Computed values

Compound & Space group & Theory & Remark & Mean atomic volume [Å3/atom] & measured \\
\hline
orthorhombic cobalt nickel silicide CoNi$_2$Si$_6$ & Fmmm, #69 & GFN1-xTB (tight binding) & - & 14.4 & - \\
Ruddlesden-Popper Ba$_2$ZrO$_4$ & I4/mmm, #139 & SevenNet-0 (machine-learned potential) & - & 17.5 & volume = 17.16 Å³/atom (diffraction) \\
CsRbS3 & Cmc21 & SevenNet-l3i5 (machine-learned potential) & - & 34.5 & - \\
tetragonal NbSiC$_2$ & P$\bar{4}$m2, #115 & PBEsol & - & 12.2 & - \\
zinc-blende SnC & F-43m & SevenNet-0 (machine-learned potential) & - & 16.4 & - \\
In2Al2P2SbAs & Pm & SevenNet-l3i5 (machine-learned potential) & - & 26.5 & - \\
cubic intermetallic Al$_3$Ag & Pm$\bar{3}$m, #221 & PET-OMAD-S (machine-learned potential) & - & 16.3 & - \\
orthorhombic Y$_2$SeTe$_2$ & Amm2, #38 & r2SCAN & - & 35.8 & - \\
orthorhombic magnesium zirconium silicide MgZr$_3$Si$_4$ & Imm2, #44 & PET-OMAD-S (machine-learned potential) & - & 17.4 & - \\
triclinic Cd$_2$ZnSe$_2$Te & P1, #1 & r2SCAN & - & 28.7 & - \\
Ni2B & I4/mcm & r2SCAN & - & 8.5 & volume = 8.82 Å³/atom (diffraction) \\
monoclinic magnesium zinc oxide Mg$_4$Zn$_3$O$_7$ & C2/m, #12 & PBE & - & 9.9 & - \\
W2Te3Se & P3m1 & rev-vdW-DF2 & - & 24.3 & - \\
Si2N2O & Cmc21 & PBE & - & 12.3 & volume = 11.81 Å³/atom (diffraction) \\
monoclinic MgCd$_2$Zn$_2$CoO$_6$ & Cm, #8 & PET-OMat-S (machine-learned potential) & - & 13.8 & - \\
orthorhombic lead cadmium arsenide Pb$_2$CdAs$_2$ & Cmc2$_1$, #36 & PBE & - & 28.6 & - \\
orthorhombic nickel indium antimonide Ni$_2$InSb & Pmn2$_1$, #31 & PET-OMat-S (machine-learned potential) & doubtful: it relaxed to a cell whose proportions differ from the given one's by over 8% & 16.9 & - \\
monoclinic CdHgSTe & Cm, #8 & PET-OMat-S (machine-learned potential) & - & 31.6 & - \\
tetragonal SnGeO$_4$ & I$\bar{4}$m2, #119 & r2SCAN & - & 12.0 & - \\
monoclinic SnGe$_2$N$_4$ & P2$_1$/m, #11 & PBEsol & - & 13.7 & - \\
orthorhombic TiGeO$_4$ & Cmmm, #65 & PBE & - & 10.2 & - \\
SnSiGeC & R3m & PBE & - & 19.0 & - \\
tetradymite-type Sb$_2$SeTe$_2$ & R$\bar{3}$m, #166 & PET-OMAD-S+D3(BJ) (machine-learned potential) & - & 28.0 & volume = 30.32 Å³/atom (302 K, diffraction) \\
monoclinic indium gallium aluminum arsenide In$_2$GaAlAs$_4$ & Cm, #8 & PBEsol & - & 25.3 & - \\
rhombohedral InAlPAs & R3m, #160 & PET-OMat-S+D3(BJ) (machine-learned potential) & - & 24.1 & - \\
orthorhombic SnSi$_3$O$_8$ & Cmmm, #65 & SevenNet-l3i5 (machine-learned potential) & - & 9.1 & - \\
cubic vanadium nickel silicide VNiSi & F$\bar{4}$3m, #216 & PBE & - & 13.7 & - \\
rhombohedral KNaTaNbO$_6$ & R3m, #160 & MACE-MPA-0+D3(BJ) (machine-learned potential) & - & 12.9 & - \\
alpha-PbO2-type titanium dioxide & - & PBEsol & - & 10.1 & TiO2 (P42/mnm): volume = 10.39 Å³/atom (300 K, diffraction) \\
cubic potassium & Im$\bar{3}$m, #229 & PET-MAD-S 1.6 (machine-learned potential) & - & 75.4 & volume = 71.77 Å³/atom (66 K, diffraction) \\
HfZrTi2O8 & C2 & MACE-MPA-0 (machine-learned potential) & - & 13.3 & - \\
CuPt-type InGaAs$_2$ & - & PBEsol & - & 25.5 & - \\